First-principles data

r2SCAN predicts that the AuSn2 (0 0 1) surface in No. 15 (8.6 Å film) has a theoretical energy gap of 0.00 eV. Experimentally, bulk AuSn2 (Pbca) has a band gap of 0 eV (a metal, no gap).
HSE06 gives the Pd3Pt (11-20) surface in No. 187 (5.5 Å film) a theoretical energy gap of 0.00 eV.
r2SCAN predicts that palladium monoselenide in No. 84 has an a of 6.789 Å and a unit cell dimension c of 6.959 Å. When it is measured, a = 6.733 Å (B34, PdS type).
HSE06 gives Pb substituting for Ba in BaLa2ZnO5 in I4/mcm (1 in 4) a theoretical maximum gap around the Fermi energy of 4.831 eV and a theoretical highest occupied to lowest unoccupied eigenvalue gap of 4.831 eV. As measured, BaLa2ZnO5 (I4/mcm) has an optical gap of 4.7 eV (roughly, from a Tauc plot for an indirect gap, at an unstated temperature, by diffuse reflectance, on a powder).
MACE-MPA-0 (machine-learned potential) gives Ti3TaW4 in Cmm2 a bulk modulus B_0 of 187 GPa.
PBEsol gives Ge2Si2TaTi3 in No. 25 a mean density of states in a window of roughly ±0.4 eV centred on E_F of 0.579 states/eV per atom.
r2SCAN gives neutral Va_O (next to 1 Ta and 1 Ti) in O12Sr4TaTi3 in No. 229 (40-atom cell) a mean density of states in a window of roughly ±0.4 eV centred on E_F of 0.220 states/eV per atom.
HSEsol gives the (001) surface of SrCuSn2 in Cmcm (9.0 Å film) a work function of 4.08 eV.
HSE06 gives neutral Ar_i in AlBaGa2Zn in No. 119 (25-atom cell) a mean density of states in a window of roughly ±0.4 eV centred on E_F of 0.224 states/eV per atom.
r2SCAN predicts that a neutral Al vacancy (site 1 of 4) in Mg3LaAl8 in P3 (36-atom cell) has an average nearest-neighbor outward relaxation at the defect site of -0.133 Å and a largest host-atom relaxation distance of 0.149 Å.
EAM (force field) gives Co3TaW in No. 9 (remark: doubtful: it relaxed to a cell whose proportions differ from the given one's by over 8%) a transverse elastic wave velocity in the polycrystal of 2.411 km/s and a θ_D from the mean sound velocity of 341.5 K.
PBEsol gives Co substituting for Ru in a sheet of RuI3 (1 in 8) (remark: doubtful: the moment doesn't fit the electron count, so bands are partly filled on this k-mesh) a total magnetization of the cell of 3.568 Bohr magnetons and a highest spin magnetic moment among all atomic sites of 0.576 Bohr magnetons.
MACE-MPA-0 (machine-learned potential) gives the BiO5RbSr2 (1 0 0) surface in No. 71 (6.3 Å film) a surface formation energy of 0.64 J/m².
r2SCAN predicts that Ti_W in Rh6SnW in No. 123 (1 in 4) has a mean density of states in a window of roughly ±0.4 eV centred on E_F of 0.667 states/eV per atom.
rVV10 gives AlNb6V in No. 200 a mean density of states in a window of roughly ±0.4 eV centred on E_F of 1.071 states/eV per atom.
r2SCAN predicts that Cl_O (3-fold site) in Ni5O8 in No. 166 (1 in 16) (remark: doubtful: it includes the strain energy of another functional's geometry) has a ΔE_sub of 0.81 eV.